HfMo2Se4Te2 [#156] / r2SCAN+rVV10 / cell volume per atom 24.4 A^3/atom
LaAu2Zn2 intermetallic [#139] / GAM / cell volume per atom 22.9 A^3/atom
NaTiS2 (sodium titanium sulfide) [#164], pressure: 15 GPa / PBEsol / cell volume per atom 15.0 A^3/atom; vs experiment: NaTiS2 (R-3m) at ambient pressure: volume 17.87 Å³/atom (diffraction)
CoNi [C2/m] / PET-OMat-S (machine-learned potential) / cell volume per atom 10.8 A^3/atom
PbBF5 [#31] / PBEsol / cell volume per atom 12.3 A^3/atom
Zr2TiZn3 intermetallic [#123] / PBEsol / cell volume per atom 16.8 A^3/atom
Cd2LaNi intermetallic [#63] / SevenNet-l3i5 (machine-learned potential) / cell volume per atom 22.4 A^3/atom
post-perovskite Fe2O3 [Cmcm], +1.2% biaxial strain in the (010) plane / rigid-ion Morse (force field) / cell volume per atom 9.1 A^3/atom; vs experiment: unstrained Fe2O3 (R-3c): volume 10.06 Å³/atom (diffraction)
Fe6GaMg [P4/mmm] / HSE06 (remark: doubtful: it relaxed to a cell whose proportions differ from the given one's by over 8%) / cell volume per atom 13.3 A^3/atom
YAgO2 (yttrium silver oxide) [#194] / HSE06 / cell volume per atom 16.5 A^3/atom
Sc5Co4Si (scandium cobalt silicide) [#123] / SevenNet-l3i5 (machine-learned potential) / cell volume per atom 15.9 A^3/atom
CdZrSi2O7 [C2], -4.5% uniaxial strain along [100] / HSE06 / cell volume per atom 12.2 A^3/atom
Cs3PoF [Pm-3m] / r2SCAN / cell volume per atom 41.2 A^3/atom
SrSc4Ga5 intermetallic [#123] / r2SCAN / cell volume per atom 20.4 A^3/atom
ScAgIn2 intermetallic [#123], P4/mmm ordering, 33% unlike pairs / r2SCAN / cell volume per atom 21.0 A^3/atom
CoNi5 intermetallic [#12], ε_biax = -1% in the (001) plane / PET-OMat-S (machine-learned potential) / cell volume per atom 10.6 A^3/atom
Ti3Nb2Ru3 intermetallic [#65] / PET-MAD-S 1.6 (machine-learned potential) / cell volume per atom 15.6 A^3/atom
In4PAsSb2 [Amm2], at 1 GPa / PBEsol / cell volume per atom 30.0 A^3/atom
PdO2F5 [P1], at 1 GPa / rev-vdW-DF2 / cell volume per atom 12.2 A^3/atom
V5Si3 (vanadium silicide) [#140] / PBEsol / cell volume per atom 12.7 A^3/atom; vs experiment: volume 13.21 Å³/atom (diffraction)
Fe9Ge (iron germanide) [#12], ε_[001] = +2.4%, uniaxial / MACE-MPA-0 (machine-learned potential) / cell volume per atom 12.1 A^3/atom
LaSnSbO6 [#163] / MACE-MPA-0 (machine-learned potential) / cell volume per atom 14.6 A^3/atom
NaAuC2 (sodium gold carbide) [#123], ε_biax = +1% in the (001) plane / HSE06 / cell volume per atom 19.1 A^3/atom
ordered AlP0.8Sb0.2 [#160] / GFN1-xTB (tight binding) / cell volume per atom 22.0 A^3/atom
W3ReS8 (tungsten rhenium sulfide) [#187] / GFN1-xTB (tight binding) (remark: doubtful: it relaxed to a cell whose proportions differ from the given one's by over 8%) / cell volume per atom 17.2 A^3/atom
Na2PbZn2S4 (sodium lead zinc sulfide) [#12] / SevenNet-l3i5 (machine-learned potential) / cell volume per atom 24.4 A^3/atom
InSbH6 [#225] / PBEsol / cell volume per atom 15.1 A^3/atom
BaGd2Se3 (barium gadolinium selenide) [#12] / MACE-MPA-0 (machine-learned potential) / cell volume per atom 28.4 A^3/atom
CrRuGa intermetallic [#156] / PBEsol (remark: doubtful) / cell volume per atom 13.1 A^3/atom
VMoB2 (vanadium molybdenum boride) [#38] / TM / cell volume per atom 9.6 A^3/atom
Ga4AlAs3Sb2 [#44], pressure: 2 GPa / MACE-MPA-0 (machine-learned potential) / cell volume per atom 25.1 A^3/atom
wolframite-type NiMoO4, ε_biax = -3% in the (001) plane / PBEsol / cell volume per atom 9.9 A^3/atom